Calculated properties

We ran PET-OMAD-S (machine-learned potential) on Al substituting for Zn in BaZnGe3 (I4mm) (1 in 5) and found that its ΔE_sub is 0.03 eV.
When the (010) surface plane of monoclinic ordered Cd₀.₂Hg₀.₈S (Cm) (d_slab = 8.3 Å) is calculated with DFT-r2SCAN, the conduction band minimum below the vacuum level is 4.72 eV.
We ran PBEsol+DMFT on Bi2CuO4 (P4/ncc) (remark: not the ground state) and found that its largest persistent d-electron local moment in the paramagnet is 0.813 μB and its max. instantaneous d moment is 0.929 μB.
When KAs (P212121) is measured, the volume is 34.11 Å³/atom (diffraction). When KAs (P212121) is calculated with DFT-r2SCAN, the cell volume per atom is 31.4 Å^3/atom.
When the (101̄0) surface plane of hexagonal LaPdSn (P6̄2m) (d_slab = 19.7 Å) is calculated with HISS, the calculated bandgap energy is 0.00 eV.
In experiments on H2CoO2 (P-3m1), the formation enthalpy is -539.7 kJ/mol, or -1.119 eV/atom (298 K, pink form). When trigonal H₂CoO₂ (P3̄m1) is calculated with r2SCAN+rVV10, the E_f is -1.04 eV atom⁻¹.
When a neutral Cu-on-Ni antisite defect (Cu_Ni) in rhombohedral BaNiCu₂ (R3m) (32 atoms per supercell) is calculated with DFT-r2SCAN, the average outward relaxation of the first-neighbor shell around the defect is 0.011 Å and the maximum atomic displacement in the host lattice is 0.041 Å.
We ran r2SCAN+D3(BJ) on monoclinic NbTeSe (Cm) and found that its average distance from Se to its 3 nearest neighbors is 2.595 Å and its average distance from Te to its 3 nearest neighbors is 2.802 Å.
We ran vdW-DF on Ni substituting for Co in AuCoS2 (R-3m) (1 in 7) (remark: doubtful) and found that its cell spin magnetic moment is 0.259 μB and its largest atomic spin magnetic moment is 0.133 μB.
We ran PBEsol+SOC on triclinic LiMnPO₅ (P1̄) and found that its largest atomic spin magnetic moment is 2.454 μB and its largest magnitude of the atomic orbital moment μ_L is 0.027 μB.
We ran DFT-PBEsol on monoclinic Zr₆SiGe₅ (C2) and found that its E_f is -0.91 eV atom⁻¹.
We ran DFT-r2SCAN on Hf substituting for Zr (Hf_Zr) in hexagonal Zr₃Au₃Cu₂ (P6̄2m) (substituted fraction x = 1/9) and found that its ΔE_sub is 0.09 eV.
We ran optB88-vdW on Cd substituting for In (Cd_In) in rhombohedral K₂InBiBr₆ (R3) (substituted fraction x = 1/4) (remark: doubtful: it includes the strain energy of another functional's geometry) and found that its ΔE_sub is 0.65 eV.
When the (101̄0) surface plane of hR24-tungsten triboride (d_slab = 7.5 Å) is calculated with SevenNet-0 (machine-learned potential), the surface energy γ is 2.88 J/m2.
We ran DFT-r2SCAN on Cs2Ni3S4 (Fmmm) and found that its cell volume per atom is 24.5 Å^3/atom.
We ran DFT (LDA) on ScAlN2 (P4/nmm) and found that its calculated bandgap energy is 0.16 eV.
We ran DFT-HSE06 on O substituting for F (O_F) (site 3 of 4) in monoclinic SrY₂F₈ (C2) (substituted fraction x = 1/24) and found that its calculated maximum gap around the Fermi energy is 4.157 eV, its calculated gap between the highest occupied and lowest unoccupied levels is 4.157 eV, its cell spin magnetic moment is 1 μB and its largest atomic spin magnetic moment is 0.890 μB.
When the (010) surface of In2MnZr2Se6 (C2/m) (11.3 Å film) is calculated with DFT-PBEsol, the IP is 4.88 eV.
We ran DFT-r2SCAN on the (001) surface plane of monoclinic Sc₄FeBi (C2/c) (d_slab = 5.2 Å) and found that its avg. NN distance r_NN is 2.506 Å, its extent of the slab's atomic coordinates along the surface normal is 4.192 Å and its shortest interatomic distance d_min is 2.229 Å.
Experimentally, Bi2Te3 (R-3m) has a shear modulus of 18 GPa (polycrystal, 300 K, resonant ultrasound) and a Young's modulus of 47 GPa (polycrystal, 300 K, resonant ultrasound). When monoclinic dibismuth tritelluride (Cm) is calculated with GFN1-xTB (tight binding), the shear modulus (VRH average) is 16.03 GPa, the VRH Young's modulus is 44.14 GPa and the Poisson's ratio (Hill) is 0.377.
When S substituting for As (next to 3 Al and 1 In) in In2Al4As3Sb3 (P1) (1 in 6) is calculated with DFT-HSE06, the calculated maximum gap around the Fermi energy is 0.476 eV and the calculated gap between the highest occupied and lowest unoccupied levels is 0.000 eV.
When S substituting for Se (S_Se) (6-fold site) in rhombohedral Sb₂Se₂Te (R3m) (substituted fraction x = 1/14) is calculated with rVV10, the ΔE_sub is -0.16 eV.
We ran DFT-PBEsol on a slab cut parallel to the (0001) plane of Ti₃W₄ (thickness ≈ 13 Å, indexed as {111} in the underlying cubic cell, Ta substituted for the outermost W) and found that its WF is 3.89 eV.
We ran DFT-PBEsol on Ca substituting for Hf (Ca_Hf) (15-fold site) in hexagonal Hf₅Si₃ (P6₃/mcm) (substituted fraction x = 1/20) and found that its average DOS within approximately ±0.4 eV of the Fermi level is 0.475 states/eV per atom.